First-principles data

| Crystal | Space group | System | Method | Remark | Result | lab value |
|---|---|---|---|---|---|---|
| Li<sub>4</sub>In<sub>3</sub>GaSe<sub>8</sub> | R3m | -0.5% biaxial strain in the (0001) plane | DFT (PBE) | - | lattice constant a 8.325 Å; lattice constant c 20.91 Å; density 4.261 g/cm³; mean distance to the nearest neighbour 2.485 Å; shortest distance from Ga to its first shell of neighbours 2.327 Å; longest distance from Ga to its first shell of neighbours 2.566 Å | - |
| tetragonal perovskite BaTiO<sub>3</sub> | - | -3% biaxial strain in the (100) plane | rigid-ion Morse (force field) | doubtful | volume 12.5 Å³ per atom | unstrained BaTiO3 (P4mm): volume = 12.86 Å³/atom (diffraction) |
| SnTi<sub>3</sub>O<sub>8</sub> | Cmmm | - | DFT (PBEsol) | - | lowest optical phonon at the zone centre (negative if imaginary) -38.02 cm⁻¹; mean electronic relative permittivity 6.836 | - |
| Zn<sub>2</sub>SeTe | P-4m2 | - | DFT (PBEsol) | doubtful | mean electronic relative permittivity 8.640; long-wavelength refractive index (mean over directions) 2.939 | - |
| Ba2H3NS6 | P-62m | - | DFT (PBE) | - | volume 22.2 Å³ per atom | - |
| KLaScTaO<sub>6</sub> | P4mm | - | hybrid DFT (HSE06) | - | theoretical smallest direct gap 3.442 eV | - |
| alpha-GeTe | R3m | +3% biaxial strain in the (0001) plane | DFT (PBE) | - | lowest optical phonon at the zone centre (negative if imaginary) 49.13 cm⁻¹ | - |
| PbAl<sub>2</sub>ZrO<sub>6</sub> | I-42m | at 5 GPa | HSE06@PBE | - | theoretical band gap 3.18 eV | - |
| MnPt<sub>3</sub> | P4/mmm | - | DFT (PBE) | not the ground state | density of states within about 0.4 eV of the Fermi level 0.877 states/eV per atom; largest spin moment on one atom 3.734 μB | MnPt3 (Cu3Au type, Pm-3m): ordered moment = 3.64 μB (for Mn) |
| LaAlO<sub>3</sub> | P3m1 | - | rSCAN | - | volume 13.4 Å³ per atom | LaAlO3 (Pm-3m): volume = 11.11 Å³/atom (diffraction) |
| 21R-SiC | - | - | SevenNet-l3i5 (machine-learned potential) | - | shear modulus (Hill average) 124.9 GPa; Young's modulus (Hill average) 311.5 GPa; elastic constant C11 386.2 GPa; elastic constant C12 142.0 GPa; elastic constant C13 86.30 GPa; elastic constant C33 442.1 GPa | SiC (phase not stated): shear modulus = 200 GPa (ceramic), Young's modulus = 400 GPa (fibre) |
| Cu<sub>2</sub>MnSnS<sub>4</sub> | I-42m | on the lattice of Cu2MnSnSe4 | DFT (PBEsol) | - | mean distance to the nearest neighbour 2.433 Å; mean distance from the S site to its 4 nearest neighbours 2.461 Å | - |